First-principles data

At the HSE06@PBE level, the (010) surface of InGaPAs (space group Pm, monoclinic) (6.1 Å film) shows an ionization potential of 5.53 eV. According to HSE06@PBE, the (0001) surface of corundum-type In2O3 (7.4 Å film) has an ionization potential of 7.79 eV. In experiments on In2O3 (Ia-3), the ionisation energy is 8.15 eV. At the PBE level, the (11-20) surface of YScAl2N4 (space group R-3m, rhombohedral) (4.7 Å film) shows an ionization potential of 3.50 eV. According to RPBE, the (010) surface of NbVO5 (space group Cm, monoclinic) (3.7 Å film) has an ionization potential of 6.45 eV. According to PBE, the (110) surface of CuSe2 (space group Pa-3) (4.4 Å film) has an ionization potential of 5.45 eV. According to r²SCAN, a 2D sheet of Sb2Se3 (space group Pnma, orthorhombic) (2 layers) has an ionization potential of 5.12 eV. In experiments on Sb2Se3 (orthorhombic, Pbnm setting, Pnma), the ionisation energy is 5.13 eV ((100) face, XPS valence band edge and secondary electron cut-off). According to PBEsol, the (110) surface of Cs2TiCl4Br2 (space group Imm2) (6.0 Å film) has an ionization potential of 6.29 eV. According to optB88-vdW, a thin (100)-oriented layer of SrZnPF (about 8 Å thick) has an ionization potential of 4.07 eV. At the r2SCAN+D3(BJ) level, a 2D sheet of SnGeSe4 (space group P2/m, monoclinic) (2 layers) shows an ionization potential of 5.99 eV. According to PBEsol, the (11-20) surface of Al2AsSb (space group R3m, rhombohedral) (4.2 Å film) has an ionization potential of 5.43 eV. According to LDA, the (11-20) surface of β-NaS (9.0 Å film) has an ionization potential of 3.97 eV. According to LDA, the (11-20) surface of InAlAsSb (space group P3m1, trigonal) (6.5 Å film) has an ionization potential of 5.21 eV. According to PBE, the (11-20) surface of CsRbClI (space group R3m, rhombohedral) (10.2 Å film) has an ionization potential of 5.15 eV. According to HSE06@PBE, a 2D sheet of Ga2SeS (space group R3m, rhombohedral) (3 layers) (remark: doubtful) has an ionization potential of 6.33 eV. According to vdW-DF-cx, the (001) surface of rock-salt MgO (10.5 Å film) has an ionization potential of 5.05 eV. In experiments on MgO (Fm-3m), the ionisation energy is 9.1 eV (UPS). At the RPBE level, a 2D sheet of Bi3SbS3Te3 (remark: doubtful) shows an ionization potential of 5.62 eV.